DFT results

crystal	space group	case	functional	remark	result	experimental value
SnSi3	P-3m1	at 4.5 GPa	TASK	-	calculated direct band gap 0.799 eV	-
Pd1 V5	Cmmm, orthorhombic	at a pressure of 4.5 GPa	WC	-	calculated bandgap energy 0.00 eV	-
C2 Cu1 N2 S2	P-1, triclinic	-	r2SCAN+D3(BJ)	not the ground state	volume 16.8 Å³/atom	volume 17.25 Å³/atom (300 K, diffraction)
C6 Mn2 P6 Ru1	P-31m, trigonal	-	DFT-HSE06	not the ground state	volume 20.8 Å³/atom	-
Ba1 Be1 H1 Sb1	P3m1, trigonal	-	TASK	-	m_e* 0.55 m₀	-
WNb2Rh3	P4/mmm	-	SevenNet-l3i5 (machine-learned potential)	-	K_0 243 GPa	-
Rb2 S4 Sn1 Sr1	I-42m, tetragonal	-	DFT-r2SCAN	-	lowest zone-center optical phonon frequency (negative if imaginary) 56.69 cm⁻¹; relative permittivity ε_r (electronic contribution, averaged over directions) 4.024; n_avg (long-wavelength limit, mean over directions) 2.006; linear birefringence (e-ray index minus o-ray index) 0.079	-
Co1 Mn2 Pd3 Ti3 Zr3	Cmm2, orthorhombic	-	DFT-r2SCAN	-	electronic density of states near the Fermi level (within about 0.4 eV) 0.815 states/eV per atom; maximum zone-centre phonon frequency ω_max of the modelled cell 285.4 cm⁻¹; ΔE_mix vs. P4mm ZrTiCoPd and P4mm ZrTiMnPd 10.33 meV atom⁻¹	-